Calculated properties

Mg-Cu-Al compound MgCuAl3 (Pnma, No. 62) by DFT (r2SCAN) => mean atoms-in-molecules (AIM) basin volume for Mg 7.4 Å^3, mean atoms-in-molecules (AIM) basin volume for Cu 28.4 Å^3, mean atoms-in-molecules (AIM) basin volume for Al 16.0 Å^3
Ca-Mg-Sn compound Ca3Mg4Sn4 (Immm, No. 71) by DFT (r2SCAN) => enthalpy of formation -0.56 eV/atom
La-Mg-Al compound La3Mg4Al2 (C2/m, No. 12) by DFT (r2SCAN) => real permittivity ε′ at 633 nm -5.6, ε2 at 633 nm 23
Sc-Co-Zn compound Sc5Co2Zn (I4/mcm, No. 140) by DFT (r2SCAN) => number of interstitial electrons per formula unit 0.04
hafnium zirconium palladium silicide Hf2ZrPd4Si4 (Immm, No. 71) by DFT (r2SCAN) => total DOS at the Fermi energy calculated with SOC 0.15 per eV per atom
La-Ni-Cu compound LaNi3Cu9 (C2/m, No. 12) by DFT (r2SCAN) => plasma frequency ωp 3.66 eV, vF,rms 3.78 ×10⁵ m/s, ρ·λ 14.9 ×10⁻¹⁶ Ω m², smallest principal plasma frequency 3.55 eV, ωp,max 3.84 eV, ρλ product along the best axis 13.8 ×10⁻¹⁶ Ω m²
SnNb4C2Sb (P-6m2, No. 187), Sn-119 Moessbauer spectrometry by DFT (r2SCAN) => Sn isomer shift relative to CaSnO3 or SnO2 1.98 mm/s, Sn quadrupole splitting 2.17 mm/s, electric field gradient Vzz at Sn -26.1 ×10²¹ V/m², EFG asymmetry parameter η at the Sn site 0.00
potassium cerium copper chloride K3CeCu2Cl9 (C2/m, No. 12) by r²SCAN+rVV10 => NN Cu–Cl separation 2.37 Å, NN Ce–Cl separation 2.67 Å, NN K–Cl separation 3.18 Å
La-In-Ga compound La6InGa5 (Immm, No. 71) by DFT (r2SCAN) => enthalpy of formation -0.62 eV/atom
C16H17NO (P21) by r²SCAN+rVV10 => NN H–O separation 1.00 Å, NN H–N separation 1.02 Å, NN C–H separation 1.08 Å, C–C nearest-neighbor distance 1.39 Å, NN C–O separation 1.41 Å
strontium tin oxide SrSn3O4 (P-62c, No. 190) by hybrid DFT (HSE06) => theoretical band gap 2.35 eV
bismuth magnesium iridium oxide BiMgIrO6 (P-31c, No. 163) by DFT (r2SCAN) => bulk modulus B0 119 GPa
C23H40N2O5 (P1, No. 1) by r²SCAN+rVV10 shifted to the HSE06 gap => direct absorption onset at α = 1 μm⁻¹ 5.10 eV, theoretical absorption edge offset above Eg 0.16 eV, direct absorption onset at α = 10 μm⁻¹ 5.26 eV, α_direct at λ = 589 nm 0.00 per μm, ideal PCE at 0.5 μm absorber thickness (direct transitions only) 0.0 %
NiBa3Sb2O9 (P6_3mc, No. 186) by r²SCAN+U shifted to the HSE06 gap => static refractive index n(0) 2.01, high-frequency dielectric constant 4.05, n at 589 nm 2.07, double refraction at long wavelengths 0.035, Δn(589 nm) 0.044, direct absorption onset at α = 1 μm⁻¹ 3.07 eV
Np-Ir-Zn compound Np2Ir3Zn (R-3m, No. 166) by DFT (r2SCAN) => Np 6d projected DOS at the Fermi level (states/eV per Np atom) 0.37, Np 5f projected DOS at the Fermi level (states/eV per Np atom) 0.86, Ir 5d projected DOS at the Fermi level (states/eV per Ir atom) 0.54, Zn 3d projected DOS at the Fermi level (states/eV per Zn atom) 0.018
Sc2CoSn2 (Ibam) by DFT (r2SCAN) => magnetic moment per atom 0.00 μB/atom
Nb-V-Co compound NbVCo2 (P4/mmm, No. 123) by DFT (r2SCAN) => resistivity–mean free path product along the worst axis 14.5 ×10⁻¹⁶ Ω m², spin polarization of the current 4 %
lithium nickel oxide LiNi2O4 (Imma, No. 74) by hybrid DFT (HSE06) => theoretical band gap 1.81 eV
zirconium nickel germanide ZrNiGe (Pnma, No. 62) by DFT (r2SCAN) => Zr 4d orbital occupancy per atom 3.1, centroid of the occupied Zr 4d PDOS (EF = 0) -2.49 eV, Ni 3d orbital occupancy per atom 8.9, centroid of the occupied Ni 3d PDOS (EF = 0) -2.22 eV, Ge 4s orbital occupancy per atom 1.3, centroid of the occupied Ge 4s PDOS (EF = 0) -9.52 eV
Tl2AgHg2Br8 (C2/m) by r²SCAN+rVV10 => optical reflectivity R at 450 nm 16 %, optical reflectivity R at 550 nm 16 %, optical reflectivity R at 633 nm 17 %, optical reflectivity R at 650 nm 16 %
CHLiO2 (C2/c, No. 15) by r²SCAN+rVV10 => average volume per atom 11.6 A^3/atom [observed: volume = 12.04 Å³/atom (300 K, diffraction)]
palladium aluminum telluride PdAlTe2 (R3m, No. 160) by r²SCAN+rVV10 => Pd 4d orbital occupancy per atom 9.3, centroid of the occupied Pd 4d PDOS (EF = 0) -3.80 eV, Al 3p orbital occupancy per atom 1.9, Te 5s orbital occupancy per atom 1.8, centroid of the occupied Te 5s PDOS (EF = 0) -11.20 eV, Te 5p orbital occupancy per atom 4.2
sodium calcium neptunium bromide Na2CaNpBr8 (P2/m, No. 10) by r²SCAN+U => NN Np–Br separation 2.76 Å, NN Ca–Br separation 2.78 Å, NN Na–Br separation 2.83 Å
strontium lanthanum rhodium oxide SrLa2RhO6 (P2_1/c, No. 14) by DFT (r2SCAN) => theoretical lowest direct bandgap 0.32 eV